DFT results

Crystal; Symmetry; Case; Functional; Remark; Result; experiment
IrO2; P42/mnm; +1.5% biaxial strain in the (001) plane; MACE-MPA-0 (machine-learned potential); without LO-TO splitting; highest zone-center phonon 627 cm⁻¹; unstrained IrO2 (rutile, P42/mnm): highest zone-centre phonon = 752 cm⁻¹ (Raman scattering)
ordered Si0.6Ge0.4; R-3m; -; rev-vdW-DF2; doubtful: it includes the strain energy of another functional's geometry; formation energy 0.50 eV per atom; -
CuFePO4; Pnma; -; PBE+U; -; formation energy -1.89 eV per atom; -
AlInGa2O6; R3; constrained to the ScInGa2O6 lattice; GGA-PBEsol; -; calculated band gap 1.99 eV; -
h-ScN; P63/mmc; -; HSE; -; calculated smallest direct gap 2.291 eV; ScN (rock-salt, Fm-3m): smallest direct gap = 2.1 eV
GeZr2TiO8; P-4m2; on the lattice of HfZr2TiO8; GGA-PBE; -; "mean distance to the nearest neighbour 2.002 Å; mean distance from the Ge site to its 4 nearest neighbours 1.982 Å"; -
SrMgS2; R-3m; -; r2SCAN+D3(BJ); -; calculated smallest direct gap 3.781 eV; -
TaInB4; Pmmm; -; GGA-PBE; -; volume 10.3 Å³ per atom; -
Pb2CGe; P-4m2; -; MACE-MPA-0 (machine-learned potential); -; "shear modulus (Hill average) 17.25 GPa; Young's modulus (Hill average) 46.82 GPa; elastic constant C11 85.34 GPa; elastic constant C12 34.15 GPa; elastic constant C13 47.55 GPa; elastic constant C33 63.06 GPa"; -
Si-II; -; -; SCC-DFTB (tight binding); -; volume 16.6 Å³ per atom; Si (Fd-3m): volume = 20.02 Å³/atom (298 K, diffraction)
GaAlCO; P6_3mc; -; HSE; -; calculated smallest direct gap 1.829 eV; -
PbCaZr2O6; P4/mmm; -; PBE0@PBE; -; calculated band gap 4.91 eV; -
FeCoPtNi; Pmmm; under biaxial strain of +2.4% in the (010) plane; PET-OMat-S (machine-learned potential); -; volume 12.6 Å³ per atom; -
Mo6Co8Ni8Ge7; Fm-3m; -; GGA-PBE; -; largest spin moment on one atom 0.510 μB; -
SnSSe; P3m1; -1.2% uniaxial deformation along [1-100]; PBEsol+D3; -; calculated band gap 0.41 eV; SnSSe (alloy, P-3m1): band gap = 1.59 eV (nanostructure, diffuse reflectance)
CrSn2; P6_422; -; HSE; not the ground state; magnetic moment 1.25 μB per atom; -